formula & space group & case & theory & remark & result & measured \\
\hline
defect chalcopyrite ZnAl2Te4 & - & - & r2SCAN+rVV10 & - & modulus of rigidity (G) 23 GPa; tensile modulus 56 GPa & - \\
Bi8In3Nb4MoO28 & P1, #1 & - & r²SCAN & the magnetic order is undecided & site magnetic moment (max.) 1.50 μB; net magnetization 0.06 T; ferromagnetic stabilization energy relative to the lowest competing magnetic order 0.0 meV per magnetic atom & - \\
Li6ZnO4 & P4_2/nmc, #137 & - & r2SCAN+rVV10 & - & cell volume per atom 8.8 A^3/atom & - \\
Ba5Ge2N6 & P2_12_12_1, #19 & - & r²SCAN & - & formation enthalpy -0.72 eV/atom & - \\
NiIr3 & I4/mmm & no spin & r²SCAN & - & crystallographic density D_x 19.72 g/cm3; E_coh per atom 6.49 eV/atom; density of states at the Fermi level 1.269 per eV per atom & - \\
wurtsalt ZnZrN2 & P3m1 & - & DD-RSH-CAM with spin-orbit coupling & - & calculated band gap E_g 3.37 eV & - \\
AgZnGaTe3 & C222, #21 & - & the study of doping limits (r2SCAN+rVV10, against HSE06's band edges) & - & n-type doping limit below the conduction band minimum 0.36 eV; p-type doping limit above the VBM 0.10 eV; lower of the two doping limits, each measured into the gap from its band edge 0.10 eV & - \\
Cu2HgSnSe3S & Cm, #8 & - & HSE & - & calculated minimum direct band gap 0.47 eV; crystallographic density D_x 6.17 g/cm3; ΔE vs. competing phases 3 meV per atom & - \\
RuIr3 & I4/mmm, #139 & - & r²SCAN & - & calculated band gap E_g 0.00 eV & - \\
YAuTe2 & P3m1 & - & r2SCAN+rVV10 & - & modulus of rigidity (G) 15 GPa; tensile modulus 41 GPa & - \\
Ba6PtTi5O18 (10-11) surface & P3m1, #156 & - & r²SCAN & may be polar & surface energy σ 1.19 J m-2 & - \\
SiPN3 & P21 & - & HSE & - & formation enthalpy -0.73 eV/atom & - \\
CePd2Ge2 & I4/mmm, #139 & - & r²SCAN & - & site magnetic moment (max.) 0.96 μB; net magnetization 0.00 T; abs((N_↑ − N_↓)/(N_↑ + N_↓)) at E_F 0.00 %; ferromagnetic stabilization energy relative to the lowest competing magnetic order -23 meV per magnetic atom & ordered moment = 0.85 μB (ThCr2Si2-type tetragonal, powder, for Ce, 1.8 K, neutron diffraction) \\
YAsS & Pnma, #62 & - & r2SCAN+rVV10 & - & compression modulus 90 GPa & - \\
ZnIn4P4S & R3m, #160 & - & r2SCAN+rVV10 & - & cell volume per atom 24.4 A^3/atom & - \\
Zr2GaN & P6_3/mmc, #194 & - & GGA-PBEsol & - & crystallographic density D_x 7.02 g/cm3; ΔE vs. competing phases 30 meV per atom; density of states at the Fermi level 0.31 per eV per atom & - \\
CaCu4Ag & Cmmm, #65 & - & r²SCAN & - & cell volume per atom 15.9 A^3/atom & - \\
Au8Sn3 & P-1, #2 & - & r²SCAN & with spin-orbit coupling & ΔE vs. competing phases 48 meV per atom & - \\
InMo3Se3 (10-10) surface & P6_3/m, #176 & - & r²SCAN & - & r2SCAN-calculated oxygen adsorption energy ΔE_O 1.39 eV; r2SCAN-calculated carbon adsorption energy ΔE_C 3.74 eV; r2SCAN-calculated ΔΔE_ads(C − O) 2.35 eV & - \\
PrNi3Ge2 & C2/m & - & r²SCAN & - & cell volume per atom 15.6 A^3/atom & - \\
Fe4Ti2O9 & Cc, #9 & - & r²SCAN & - & crystallographic density D_x 5.02 g/cm3; ΔE vs. competing phases 34 meV per atom; E_coh per atom 5.83 eV/atom & - \\
Y2Zn2Te & R-3m, #166 & - & r²SCAN & - & formation enthalpy -0.90 eV/atom & - \\
Pb2MgReO6 & Fm-3m & - & r²SCAN & - & compression modulus 146 GPa & - \\
Zr3BeP2 & Pnma, #62 & - & r2SCAN+rVV10 & - & net magnetic moment μ 0.00 μB/atom & - \\
antifluorite Mg2Ge & Fm-3m & interstitial H & r²SCAN & may include the filling of a band & binding energy (BE) of one additional H atom -1.38 eV & - \\
L12 FeNi3 & Pm-3m & - & r²SCAN & - & mean formation energy of a set of vacancies 1.64 eV & - \\
CuRhSnS4 & P4_122, #91 & - & HSE & - & calculated minimum direct band gap 2.19 eV; calculated band gap including spin-orbit coupling 2.15 eV; crystallographic density D_x 5.25 g/cm3; ΔE vs. competing phases -95 meV per atom & - \\
Sr2Ti3O8 & C2/m, #12 & Cu substituting for Ti (CuTi) & r2SCAN, against HSE06's band edges & - & donor depth below E_c 3.21 eV; acceptor level position above E_v 1.55 eV; deepest defect level measured from the nearest band edge 1.82 eV & - \\
TlZnPO4 & P2_1, #4 & - & r²SCAN & - & crystallographic density D_x 5.75 g/cm3; ΔE vs. competing phases -24 meV per atom; E_coh per atom 4.59 eV/atom & - \\
defect chalcopyrite HgGa2S4 & I-4 & start: r²SCAN & G0W0@r2SCAN & - & smallest direct energy gap from single-shot GW with r²SCAN orbitals and eigenvalues 3.03 eV; energy difference between the lowest direct and fundamental quasiparticle gaps (G₀W₀, r²SCAN starting point) 0.00 eV & smallest direct gap = 2.85 eV (single crystal, 300 K, approximate, onset of direct transitions, Schottky barrier photosensitivity spectrum) \\
BaAl2Sb2O7 & R32 & - & G0W0 with the Bethe-Salpeter equation (from r2SCAN) & estimated for the indirect exciton, with the direct one at 4.97 eV & calculated E_g^opt (G0W0+BSE) 4.73 eV & - \\
Sr24Nb15TeO64 & R3m, #160 & - & r²SCAN & - & cell volume per atom 15.7 A^3/atom & - \\